First-principles data

PtNiGeSi [Pmc21], uniaxial strain ε = +2% along [001]; GGA-PBEsol; volume 14.1 Å³/atom
BaMgMoWO8 [I-4]; GGA-PBEsol; volume 13.7 Å³/atom
CdSeO4 [F-43m], 1.5 GPa; r²SCAN; volume 26.8 Å³/atom
ZrMoN2 [P-3m1]; PET-OMat-S (machine-learned potential); volume 11.2 Å³/atom
BaSrHfNbO6 [F-43m]; PET-OMAD-S (machine-learned potential); volume 13.7 Å³/atom
Nb2SSe2Te [P3m1]; LDA; volume 21.1 Å³/atom
PtPdNi2 [C2/m]; SevenNet-l3i5 (machine-learned potential); volume 13.5 Å³/atom
h-BN [P63/mmc], +1% uniaxial strain along [1-100]; LDA; volume 8.6 Å³/atom [expt.: unstrained BN (P63/mmc): volume = 9.04 Å³/atom (diffraction)]